We ran PBE+D3(BJ) on Al4Se3S in P3m1 (+3% biaxial strain in the (0001) plane, other dimensions held) (remark: without LO-TO splitting) and found that its top zone-centre optical mode is 454 1/cm.
When SnSi3 in P-4m2 (+3% biaxial strain in the (001) plane, other dimensions held) is calculated with PBE (remark: without LO-TO splitting), the top zone-centre optical mode is 413 1/cm.
We ran MACE-MPA-0 (machine-learned potential) on KBiNb2O6 in Pmm2 (remark: without LO-TO splitting) and found that its top zone-centre optical mode is 477 1/cm.
When zinc-blende CuBr ((111)-plane biaxial strain: -1%) is calculated with PBE (remark: without LO-TO splitting), the top zone-centre optical mode is 128 1/cm. Measurements on unstrained CuBr (F-43m) find a highest zone-centre phonon of 138 cm⁻¹ (single crystal, 80 K, Raman).
We ran rev-vdW-DF2 on GaBN2 in P-6m2, #187 (remark: without LO-TO splitting) and found that its top zone-centre optical mode is 1033 1/cm.
When Sn4Si3C in P3m1 is calculated with PET-MAD-S 1.6 (machine-learned potential) (remark: without LO-TO splitting), the top zone-centre optical mode is 583 1/cm.
When 2H-WSe2 is calculated with rev-vdW-DF2 (remark: without LO-TO splitting), the top zone-centre optical mode is 300 1/cm. When it is measured, the highest zone-centre phonon is 310 cm⁻¹ (resonant Raman scattering).
When cubic SnMg2 (at p = 0.5 GPa) is calculated with PBEsol (remark: without LO-TO splitting), the top zone-centre optical mode is 220 1/cm. Measurements on SnMg2 (antifluorite, Fm-3m) at ambient pressure find a highest zone-centre phonon of 221 cm⁻¹ (ceramic, 300 K, Raman spectroscopy).
We ran PET-OMat-S (machine-learned potential) on Nb3TiN2 in Imm2, #44 (remark: without LO-TO splitting) and found that its top zone-centre optical mode is 602 1/cm.
We ran GFN1-xTB (tight binding) on BP in P6_3/mmc, #194 (remark: without LO-TO splitting) and found that its top zone-centre optical mode is 918 1/cm. Measurements on BP (zinc blende, F-43m) find a highest zone-centre phonon of 794 cm⁻¹ (300 K, Raman scattering).
When ordered Ge0.125Si0.875 in P-43m, #215 is calculated with GFN1-xTB (tight binding) (remark: without LO-TO splitting), the top zone-centre optical mode is 439 1/cm.
When SnSSe in P63mc (+1.5% biaxial strain in the (0001) plane, other dimensions held) is calculated with PBE+D3 (remark: without LO-TO splitting), the top zone-centre optical mode is 303 1/cm.
When A15 Mo3Si in Pm-3n, #223 is calculated with PBEsol (remark: without LO-TO splitting), the top zone-centre optical mode is 339 1/cm.
When CdCoO2 in P-4m2 is calculated with PBE (remark: not the ground state; without LO-TO splitting), the top zone-centre optical mode is 433 1/cm.
When Sn3ZrS8 in R-3m, #166 ((0001)-plane biaxial strain: +1.5%) is calculated with PET-OMat-S+D3(BJ) (machine-learned potential) (remark: without LO-TO splitting), the top zone-centre optical mode is 317 1/cm.
We ran LDA on ordered Ga0.5Al0.5Bi in P3m1, #156 (remark: without LO-TO splitting) and found that its top zone-centre optical mode is 294 1/cm.
We ran PBEsol on hcp Zn (+1% uniaxial deformation along [0001]) (remark: without LO-TO splitting) and found that its top zone-centre optical mode is 146 1/cm. When unstrained Zn (hcp, P63/mmc) is measured, the highest zone-centre phonon is 4.57 THz (80 K, Γ3+ mode).
We ran PBE on NiSi2 in Fm-3m, #225 (+1.2% uniaxial deformation along [001]) (remark: without LO-TO splitting) and found that its top zone-centre optical mode is 321 1/cm.
When ZnAc2Ge in Fm-3m, #225 is calculated with PET-OMat-S (machine-learned potential) (remark: without LO-TO splitting), the top zone-centre optical mode is 118 1/cm.
When Cd2SrSb2 in P-3m1, #164 is calculated with PBE (remark: without LO-TO splitting), the top zone-centre optical mode is 127 1/cm.
We ran SevenNet-l3i5 (machine-learned potential) on LuYZrTa in Pmm2 (remark: without LO-TO splitting) and found that its top zone-centre optical mode is 141 1/cm.
When VC in Fm-3m, #225 (cell parameters taken from TiC) is calculated with r2SCAN (remark: without LO-TO splitting), the top zone-centre optical mode is 381 1/cm.
We ran r2SCAN on rock-salt TiC in Fm-3m, #225 (at p = 3 GPa) (remark: without LO-TO splitting) and found that its top zone-centre optical mode is 522 1/cm.
We ran PBEsol on chalcopyrite-type NaPN2 ((001)-plane biaxial strain: -0.8%) (remark: without LO-TO splitting) and found that its top zone-centre optical mode is 1093 1/cm.
When hexagonal graphite (C) is calculated with GFN1-xTB (tight binding) (remark: without LO-TO splitting), the top zone-centre optical mode is 1426 1/cm. Experiment gives it a highest zone-centre phonon of 1338 cm⁻¹ (polycrystal, UV Raman).
When ZrSiC2 in P3m1, #156 is calculated with SevenNet-l3i5 (machine-learned potential) (remark: without LO-TO splitting), the top zone-centre optical mode is 808 1/cm.
We ran r2SCAN on TiN (remark: without LO-TO splitting) and found that its top zone-centre optical mode is 520 1/cm.
We ran PBEsol on B2 NiAl in Pm-3m (-1% uniaxial strain along [111]) (remark: without LO-TO splitting) and found that its top zone-centre optical mode is 318 1/cm.
When Cd2AsCl in P3m1, #156 (under uniaxial strain of +2% in the [0001] direction, other dimensions fixed) is calculated with MACE-MPA-0 (machine-learned potential) (remark: doubtful: it relaxed to a cell whose proportions differ from the given one's by over 8%; without LO-TO splitting), the top zone-centre optical mode is 204 1/cm.
When RbGaTe2 in P63/mmc is calculated with MACE-MPA-0 (machine-learned potential) (remark: without LO-TO splitting), the top zone-centre optical mode is 129 1/cm.
When PbYPS in P4/mmm, #123 (+2.4% (001) biaxial strain, out-of-plane dimension fixed) is calculated with PBE (remark: without LO-TO splitting), the top zone-centre optical mode is 196 1/cm.
We ran PET-OMat-S+D3(BJ) (machine-learned potential) on Zn2MgS2Se in P3m1, #156 (remark: without LO-TO splitting) and found that its top zone-centre optical mode is 361 1/cm.